SOGGA gives HgBe₃S₃Te in R3m a calculated electronic band gap of 0.00 eV.

HSE06 gives ordered Mg₀.₄Cd₀.₄Zn₀.₂Se in P1 (fixed Mg₂Cd₂ZnS₅ cell) a calculated electronic band gap of 2.94 eV.

HSE06 gives InScN2 in P3m1 a calculated electronic band gap of 1.76 eV.

MS-PBEl gives CuInSn in F-43m a calculated electronic band gap of 0.00 eV.

rVV10 predicts that C₈O₄S₂ in Pnnm has a calculated electronic band gap of 1.28 eV.

HSE06+D3 gives HRhS2 in Pmn21 (-0.8% biaxial strain in the (010) plane) a calculated electronic band gap of 1.47 eV.

HSE06 gives TlCuSnTe3 in P21/m (remark: doubtful) a calculated electronic band gap of 0.28 eV.

DD-r2SCANH gives C7H5BrO2 in P21 a calculated electronic band gap of 4.49 eV.

r2SCAN predicts that InGa₆P₇ in I4̄m2 (biaxially strained by -1% in the (110) plane) has a calculated electronic band gap of 1.64 eV.

HSE06 gives YBiO₄ in I4₁/amd (-2.4% (001) biaxial strain, out-of-plane dimension fixed) a calculated electronic band gap of 2.51 eV.

PBEsol predicts that CuAgB₂Se₄ in I4̄ has a calculated electronic band gap of 1.62 eV.

PBEsol predicts that Zr₆SiGe₅ in C2 has a calculated electronic band gap of 0.00 eV.

PBEsol predicts that Sc₃GeN₂ in P6₃/mmc (at p = 1.5 GPa) has a calculated electronic band gap of 0.00 eV.

revPBE0 gives C₆H₅ClN₂O₂ in Pc (at p = 0.5 GPa) a calculated electronic band gap of 2.93 eV.

HSE06 gives MgCd₂Y₃Au₂Ag in Amm2 (Amm2 ordering, 67% unlike pairs) a calculated electronic band gap of 0.00 eV.

TASK gives AsS in C2/c (at p = 4.5 GPa) a calculated electronic band gap of 1.64 eV. When AsS (P21/c) at ambient pressure is measured, the band gap is 2.4 eV (single crystal, photoconductivity threshold).